compound  symmetry  system  method  remark  result  observed
pyroxene-type GaBiO3  -  -  r2SCAN with the gap of HSE06, with independent particles  -  largest principal static electronic refractive index n(0) 2.18; Wemple–DiDomenico oscillator energy 7.5 eV  -
rhombohedral ReIn6O12  R-3, No. 148  -  Meep, on r2SCAN with the gap of HSE06  -  wire-grid PER at 248 nm 20.4 dB; 248 nm transmittance as a wire-grid polarizer 48 %  -
tetragonal Co3Fe2  I4/mmm, No. 139  -  DFT (r2SCAN)  -  E_f -0.18 eV per atom  -
Li3IrIn4  I4/mmm  -  r2SCAN+rVV10  -  magnetic moment per atom 0.00 Bohr magnetons per atom  -
hexagonal TiBaS3  P63/mmc, No. 194  (30-31) surface plane  r2SCAN+rVV10  -  specific surface energy 0.53 J m⁻²  -
trigonal In2BaGe2  P-3m1, No. 164  (11-21) surface plane  r2SCAN+rVV10  -  specific surface energy 0.75 J m⁻²  -
tetragonal Zn2GeSe4  I-42m, No. 121  temperature: 300, mass of: Zn, mass: 112.4  Boltzmann equation in r2SCAN, with Zn's mass set to 112.4  -  wave-like tunneling fraction of the lattice thermal conductivity at 300 K from the Boltzmann transport equation in r2SCAN with the mass of one element altered 1.10 %; Γ_4ph/Γ_total of heat-carrying phonons at 300 K (r2SCAN, BTE, mass of one element changed) 10.0 %; mean free path Λ50 at which the normalized cumulative κ_lat reaches 0.5 (r²SCAN BTE, one element's mass modified, T = 300 K) 109.1 nm; r2SCAN phonon thermal conductivity in the a direction at 300 K from Boltzmann transport theory with one element's mass artificially altered 5.19 W/mK; phonon thermal conductivity along the b axis at T = 300 K from r²SCAN Boltzmann transport calculations with the mass of one atomic species modified 5.19 W/mK; κph ∥ c (300 K, phonon BTE, DFT-r2SCAN, modified mass for one element) 7.53 W/mK  -
tetragonal Ga4Ti2Zr  I4/mmm, No. 139  (0 0 1) surface plane  DFT (r2SCAN)  -  specific surface energy 1.69 J m⁻²  -
monoclinic AlScCaSiO6  P21/c, No. 14  -  DFT (r2SCAN)  -  atomic volume 11.7 Å³ per atom  -
rhombohedral InPF6  R-3, No. 148  -  a fit to the RPA's screening (on r2SCAN's bands)  -  range-separation parameter of the model dielectric function 1.36 Å⁻¹  -
orthorhombic FeTcDy  Imma, No. 74  (1 2 3) surface plane  DFT (r2SCAN)  -  specific surface energy 1.88 J m⁻²  -
hexagonal Ga3Ti5O  P63/mcm, No. 193  (21-32) surface plane  DFT (r2SCAN)  -  specific surface energy 1.99 J m⁻²  -
orthorhombic Cd2MgS3  Cmc21, No. 36  -  hybrid DFT (HSE06)  -  calculated band gap 2.99 eV  -
tetragonal BeCdSi2N4  I-4, No. 82  -  DFT (r2SCAN)  -  density ρ 4.80 g/cm^3; decomposition energy (negative if stable) 180 meV atom⁻¹; cohesive energy (E_coh) 5.06 eV per atom  -
chalcopyrite-type ZnGeP2  -  -  an optimally tuned hybrid with spin-orbit coupling  -  calculated band gap 1.89 eV  band gap 2.2 eV (chalcopyrite, 0 K, direct)
orthoferrite FeSmO3  Pnma, No. 62  -  r2SCAN+U  -  bulk modulus K 190 GPa  bulk modulus 183 GPa (orthorhombic perovskite, powder, synchrotron XRD in diamond anvil cell)
monoclinic Pt2Pd5  C2/m, No. 12  -  r2SCAN+rVV10  -  magnetic moment per atom 0.39 Bohr magnetons per atom  -
chalcopyrite SnZnAs2  I-42d, No. 122  temperature: 300, bands: hse06, carriers: electrons, doping: 19  AMSET without the carriers' screening of phonons (r2SCAN's bands fitted to HSE06's, with spin-orbit coupling)  -  AMSET-predicted Seebeck coefficient α at 300 K for 10¹⁹ cm⁻³ electron doping -45 μV/K; peak n-type thermoelectric power factor S²σ at 300 K from AMSET 11.1 μW/(cm K²); AMSET power factor at 300 K and optimal electron doping along the most favourable axis 11.4 μW/(cm K²); AMSET peak σS² along the most favourable axis divided by σS² along the least favourable axis at equal n-type doping and 300 K 1.1; maximum n-type thermoelectric figure of merit at 300 K for an assumed κL 0.28  -
Ca3YZn4  P4/mmm  compare: mixture  DFT (LDA)  -  volume in the local-density approximation 21.92 Å³ per atom; formation energy in the local density approximation -0.275 eV per atom  -
LiCu2Ge  Fm-3m  wavelength: 633, thickness: 10  DFT-PBEsol  -  a* -2; b* -21; chroma C* 22; solar absorption efficiency of a flat surface 31 %; visible light transmittance of a film 10 nm thick 55 %; width of the hyperbolic energy window 0.00 eV  -
Cd4Te3Se  Pmm2  temperature: 300  Boltzmann equation in the hybrid HSE06  -  mean phonon thermal conductivity at 300 K from Boltzmann transport with the HSE06 hybrid functional 5.04 W/mK; κL along the lowest-κ direction at 300 K (HSE06, BTE) 4.91 W/mK; ratio of maximum to minimum directional lattice thermal conductivity at 300 K from the Boltzmann transport equation with HSE06 1.05; average phonon broadening relative to mode frequency at 300 K from the BTE with the HSE06 hybrid functional 2.39 %; ratio of coherences' conductivity κC to total lattice thermal conductivity at 300 K (Boltzmann equation, HSE06) 1.80 %  -
Pt5B2  C2/c  (20-1) surface  DFT (r2SCAN)  -  E_vac − EF 5.58 eV  -
tetragonal SnCa3Se4  P4/mmm, No. 123  -  hybrid DFT (HSE06)  -  calculated Eg^dir 0.65 eV  -
rhombohedral IrCa4O6  R-3c, No. 167  (11-20) surface plane  DFT (r2SCAN)  -  valence band maximum below the vacuum level 3.04 eV  -
Zn3BeTe4  I-42m  -  hybrid DFT (HSE06)  -  calculated band gap 2.79 eV  -
orthorhombic ZrSb  Cmcm, No. 63  -  vdW-DF3-opt2  -  density ρ 7.57 g/cm^3; decomposition energy (negative if stable) 10 meV atom⁻¹; density of states at the Fermi energy 0.71 per eV per atom  -
CdGaSbTe  R3m  -  AMSET without the carriers' screening of phonons (r2SCAN's bands fitted to HSE06's, with spin-orbit coupling)  -  AMSET-predicted Seebeck coefficient α at 600 K for 10¹⁹ cm⁻³ electron doping -96 μV/K; intrinsic electron–polar-phonon scattering rate at 600 K 15.0 per ps; fraction of electron scattering due to polar phonons in the pure crystal at 600 K 88 %  -
monoclinic FeNa4O3  Cc, No. 9  -  the spin-polarised Bethe-Salpeter equation (on G0W0's levels from HSE06)  -  lowest d-d exciton energy (BSE) 1.01 eV  -
orthorhombic SnGeO4  Cmmm, No. 65  (0 1 0) surface plane  r2SCAN+rVV10  -  specific surface energy 1.56 J m⁻²  -
monoclinic Bi14Cd8Ba11  C2/m, No. 12  (0 0 1) surface plane  DFT-PBEsol  -  specific surface energy 0.48 J m⁻²  -
tetragonal UCuBa2O6  I4/m, No. 87  -  hybrid DFT (HSE06)  the magnetic order is undecided  site magnetic moment (max.) 0.74 μB; Js 0.00 T; energy change from FM to the most stable non-FM ordering 0.0 meV per magnetic atom  -
Zr2N2Se  P63/mmc  -  DFT (r2SCAN)  -  bulk modulus K 160 GPa  -